SevenNet-0 (machine-learned potential) run on iron cobalt oxide Fe₃Co₃O₈ (space group R-3m, #166) finished: volume = 11 Å³/atom
MACE-MPA-0 (machine-learned potential) run on Cd3In2SiO8 (space group Cm) finished: volume = 14 Å³/atom
PET-MAD-S 1.6 (machine-learned potential) run on C16 NiZr₂ (space group I4/mcm, #140) finished: volume = 19 Å³/atom; vs experiment: volume 18.32 Å³/atom (diffraction)
GGA-PBEsol run on rubidium potassium titanium chloride RbKTiCl₆ (space group F-43m, #216), -0.5% [001] uniaxial strain finished: volume = 26 Å³/atom